First-principles data

## MnGeO3 (space group R3c), at 2.5 GPa
PBEsol results
remark: not the ground state
volume: 9.9 A^3/atom
measured: MnGeO3 (Pbca) at ambient pressure: volume = 12.07 Å³/atom (diffraction)

## Cd₅SSe₂Te₂ (space group R3m)
optB88-vdW results
volume: 31.6 A^3/atom

## Ag2V2O3Se3 (space group R3), at 4 GPa
SevenNet-0 (machine-learned potential) results
volume: 16.3 A^3/atom

## Si4C (space group C2/m), at 9 GPa
PET-OMAD-S (machine-learned potential) results
volume: 14.9 A^3/atom

## Sr₂Cl₂BrI (space group R3m), +2.4% biaxial strain in the (0001) plane
PBE results
volume: 35.8 A^3/atom

## TaNbO₅ (space group Pmm2), +2% biaxial strain in the (001) plane
SevenNet-l3i5+D3(BJ) (machine-learned potential) results
volume: 13.0 A^3/atom

## ordered Zr₀.₅Ti₀.₅N (space group P4/mmm)
PBEsol results
volume: 10.8 A^3/atom

## HfZrTiN3 (space group Imm2)
SevenNet-l3i5 (machine-learned potential) results
volume: 11.3 A^3/atom

## Ac₂ZnSn (space group Fm3̄m)
LDA results
volume: 30.0 A^3/atom

## Pb₂CO₂ (space group I4̄m2)
PBE+D3(BJ) results
volume: 16.5 A^3/atom

## CoSbS (space group P2₁3), -1.5% uniaxial strain along [001]
PET-OMAD-S (machine-learned potential) results
volume: 15.8 A^3/atom
measured: unstrained CoSbS (Pmn21): volume = 17.15 Å³/atom (diffraction)

## TaNbNi₂Al₄ (space group Cm), at 2.5 GPa
PBEsol results
volume: 14.2 A^3/atom

## rock-salt TiN (space group Fm-3m)
PBE results
volume: 9.6 A^3/atom
measured: volume = 9.51 Å³/atom (diffraction)

## In₂Ga₂SSe₃ (space group P3m1), +3% biaxial strain in the (0001) plane
PBE+D3(BJ) results
volume: 27.2 A^3/atom

## ZnAl (space group Fd3̄m)
PET-OMat-S (machine-learned potential) results
volume: 16.5 A^3/atom

## HfTi₂VS₈ (space group Pmmm)
PBE results
volume: 20.3 A^3/atom

## Mn₂GeMoO₇ (space group Cm), -1% biaxial strain in the (001) plane
PBEsol results
volume: 12.7 A^3/atom

## TlScF₄ (space group P4/mmm), +1% uniaxial strain along [001]
PBE results
volume: 18.8 A^3/atom

## GeSi₂O₆ (space group C222), +0.8% uniaxial strain along [001]
vdW-DF-cx results
volume: 14.7 A^3/atom

## CuCo₃ (space group P6̄m2)
r2SCAN results
volume: 10.9 A^3/atom

## Ba2ZrSnO6 (space group P4/mmm), -0.5% biaxial strain in the (001) plane
PET-OMat-S+D3(BJ) (machine-learned potential) results
volume: 14.6 A^3/atom

## MgCd₂SnO₄ (space group Amm2), +2% uniaxial strain along [010]
PBE+D3(BJ) results
volume: 15.0 A^3/atom

## Mo₅Ni (space group P6̄m2)
PET-OMat-S (machine-learned potential) results
volume: 15.2 A^3/atom

## Cs₂Pb₂Cl₃Br₃ (space group P4̄m2), -1% biaxial strain in the (001) plane
PET-MAD-S 1.6 (machine-learned potential) results
volume: 38.6 A^3/atom